Simulation summary

Fr2KYI6 [Fm-3m] was studied in r2SCAN meta-GGA, where its V/N equals 51 Å3/atom.
Within r2SCAN meta-GGA, PtNi3Al4 [Cmmm] is found to have a V/N of 12 Å3/atom.
Within GGA-PBEsol, YGaCO [R-3m] is found to have a V/N of 13 Å3/atom.
Within DFT-LDA, Ti3N4 (trititanium tetranitride) [C2/m] is found to have a V/N of 10 Å3/atom.
MgZnSeTe [R3m] (under biaxial strain of -1.6% in the (0001) plane) was studied in GGA-PBEsol, where its V/N equals 27 Å3/atom.
BaZrN2 [I-42d] was studied in GGA-PBEsol, where its V/N equals 19 Å3/atom.
Sn3HgSeTe3 [Amm2] was studied in r2SCAN meta-GGA, where its V/N equals 32 Å3/atom.
Within GGA-PBEsol, Ta2Mo5 [I4/mmm] is found to have a V/N of 16 Å3/atom.
Rh2SbAsSe2 [P21] was studied in HSE06 hybrid DFT, where its V/N equals 19 Å3/atom.
LuNi4Sn [F-43m] was studied in HSE12s, where its V/N equals 14 Å3/atom. Experimentally, LuNi4Sn (F-43m) has a volume of 14.18 Å³/atom (diffraction).
YSc2GaN4 [Cmmm] (under biaxial strain of -1.6% in the (001) plane) was studied in GGA-PBEsol, where its V/N equals 11 Å3/atom.
KLaAg2I6 [R3] was studied in r2SCAN meta-GGA, where its V/N equals 40 Å3/atom.
Within r2SCAN+rVV10, MnPd3 [R-3m] is found to have a V/N of 15 Å3/atom. In the lab, MnPd3 (I4/mmm) shows a volume of 14.83 Å³/atom (diffraction).
Within HSE06 hybrid DFT, TiTa3C2 [P3m1] is found to have a V/N of 14 Å3/atom.
Within MS1, Si2CSn [Fmm2] (under biaxial strain of +2.4% in the (001) plane) is found to have a V/N of 19 Å3/atom.
Within r2SCAN-L, Zn7Al [Fm-3m] is found to have a V/N of 15 Å3/atom.
Within r2SCAN meta-GGA, CsNaCdSnS4 [I-4] is found to have a V/N of 29 Å3/atom.
Within PET-OMat-S (machine-learned potential), RuAsO4 [I41md] is found to have a V/N of 11 Å3/atom.
Ga2Al4Sb3As3 [Pmm2] was studied in PET-OMAD-S+D3(BJ) (machine-learned potential), where its V/N equals 25 Å3/atom.
Within r2SCAN meta-GGA, CsPSSe2 [Immm] (under uniaxial strain of -1.6% in the [100] direction) is found to have a V/N of 34 Å3/atom.
Within HSE06 hybrid DFT, PdNiSn [P42/mmc] is found to have a V/N of 17 Å3/atom.
Within B1WC, Mg2HgGe [Fm-3m] is found to have a V/N of 20 Å3/atom.
LaHBrI [R3m] (P = 1 GPa) was studied in SevenNet-l3i5+D3(BJ) (machine-learned potential), where its V/N equals 26 Å3/atom.
Within AM05, Hf2TaN3 [C2/m] is found to have a V/N of 11 Å3/atom.